{"formula": "Sc₆PtTe₂", "sg": "P6̄2m", "case": "(101̄0) facet, t_film = 20.1 Å", "xc": "r2SCAN+SOC", "computed bandgap energy [eV]": 0.00}
{"formula": "Ni₂AgSn", "case": "(100)-cut slab, approximately 9 Å in thickness, {0001}-oriented with respect to the parent hexagonal axes", "xc": "DFT (PBEsol)", "computed bandgap energy [eV]": 0.00}
{"formula": "NbVSb₄", "sg": "Cm", "case": "(010) facet, t_film = 5.4 Å", "xc": "hybrid DFT (HSE06)", "computed bandgap energy [eV]": 0.00}
{"formula": "Al11InSb12", "sg": "Cm", "xc": "DFT (r2SCAN)", "computed bandgap energy [eV]": 0.00}
{"formula": "YNiSiN", "sg": "P4/nmm", "xc": "hybrid DFT (HSE06)", "computed bandgap energy [eV]": 0.00}
{"formula": "CoS₂O₆F₂ (cobalt(II) fluorosulfate)", "sg": "P3̄", "case": "isolated sheet, 1-layer", "xc": "HISS", "computed bandgap energy [eV]": 6.49}
{"formula": "Y₉Zn₂Ga", "sg": "Cmmm", "xc": "SG4", "computed bandgap energy [eV]": 0.00}
{"formula": "Ir₂BiO₆", "sg": "P3̄1m", "case": "(112̄0) facet, t_film = 5.3 Å", "xc": "hybrid DFT (HSE06)", "remark": "not the ground state; doubtful", "computed bandgap energy [eV]": 0.51}
{"formula": "Mg₂RhNiSb₂", "sg": "Ibam", "case": "(010) facet, t_film = 12.4 Å", "xc": "hybrid DFT (HSE06)", "computed bandgap energy [eV]": 0.00}
{"formula": "zincblende aluminium nitride", "xc": "r2SCAN0", "computed bandgap energy [eV]": 5.71, "expt.": "band gap = 5.34 eV (zincblende)"}
{"formula": "Rb₂Te₅", "sg": "C2/m", "case": "(110) facet, t_film = 6.7 Å", "xc": "GW (G0W0 from r2SCAN)", "computed bandgap energy [eV]": 2.56}
{"formula": "Ga₃As₂N", "sg": "Cmc2₁", "xc": "DFT (PBEsol)", "computed bandgap energy [eV]": 0.65}
{"formula": "HfZrTa₂Si₂", "case": "(100)-cut slab, t ≈ 8 Å, outermost Ta atoms replaced with V", "xc": "HISS", "computed bandgap energy [eV]": 0.00}
{"formula": "K₂SiF₂Br₂Cl₂", "sg": "Fmmm", "xc": "MVS", "computed bandgap energy [eV]": 5.04}
{"formula": "YBiO3", "sg": "R-3", "case": "(0001) surface, 4.9 Å film", "xc": "DFT (PBEsol)", "computed bandgap energy [eV]": 1.43, "expt.": "YBiO3 (defective fluorite-type cubic, Fm-3m): smallest direct gap = 3.6 eV (film, spectroscopic ellipsometry and optical transmission)"}
{"formula": "Ta₂Nb₅", "case": "(0001)-cut slab, approx. thickness: 13 Å, orientation: {111} (parent cubic basis), substitution: Ti for outermost Ta", "xc": "HISS", "computed bandgap energy [eV]": 0.00}
{"formula": "Hf4Se", "case": "(100) film, about 8 Å thick, with Zr for the outermost Hf", "xc": "hybrid DFT (HSE06)", "computed bandgap energy [eV]": 0.00}
{"formula": "Sr3In2As4", "sg": "C2/m", "case": "(110) surface, 12.1 Å film", "xc": "hybrid DFT (HSE06)", "computed bandgap energy [eV]": 1.42}
{"formula": "LaRuSi₂", "sg": "P2₁/m", "case": "(010) facet, t_film = 8.2 Å", "xc": "HISS+SOC", "computed bandgap energy [eV]": 0.00}
{"formula": "Rh₂ZnB", "sg": "Cmcm", "xc": "HISS", "computed bandgap energy [eV]": 0.00}
{"formula": "AgBF₅", "sg": "P4/n", "xc": "hybrid DFT (HSE06)", "computed bandgap energy [eV]": 0.00}
{"formula": "BaAl₂Ti₂O₈", "sg": "P3̄", "case": "(101̄1) facet, t_film = 12.3 Å", "xc": "HSEsol+SOC", "computed bandgap energy [eV]": 5.77}
{"formula": "LaCO", "sg": "C2/m", "case": "(010) facet, t_film = 5.9 Å", "xc": "HSE06+D3(BJ)", "computed bandgap energy [eV]": 4.04}
{"formula": "CoPtSn₈", "sg": "C222", "xc": "LAK", "computed bandgap energy [eV]": 0.00}
{"formula": "BaWFeP₂", "sg": "I4̄m2", "case": "(100) facet, t_film = 5.8 Å", "xc": "PBEsol+SOC", "computed bandgap energy [eV]": 0.00}
{"formula": "LiNi₂Si", "sg": "Fm3̄m", "case": "(110) facet, t_film = 9.7 Å", "xc": "HISS", "computed bandgap energy [eV]": 0.00}
{"formula": "Fe₂Pt₅Ni₃", "sg": "P4/mmm", "case": "(110) facet, t_film = 7.6 Å", "xc": "hybrid DFT (HSE06)", "computed bandgap energy [eV]": 0.00}
{"formula": "Ba₂Cd₂SeS₃O₁₆", "sg": "P1", "xc": "hybrid DFT (HSE06)", "computed bandgap energy [eV]": 5.77}
{"formula": "Pb₃SSe₂", "sg": "C2/m", "xc": "DFT (r2SCAN)", "computed bandgap energy [eV]": 0.67}
{"formula": "CsCdAs", "sg": "P4/nmm", "case": "(100) facet, t_film = 6.9 Å", "xc": "HISS", "computed bandgap energy [eV]": 1.03}
{"formula": "Co₂Ge₃O₈", "sg": "C2/m", "case": "(100) facet, t_film = 14.3 Å", "xc": "hybrid DFT (HSE06)", "computed bandgap energy [eV]": 3.67}
{"formula": "CdSn₅S₆", "sg": "C2/m", "xc": "hybrid DFT (HSE06)", "computed bandgap energy [eV]": 0.56}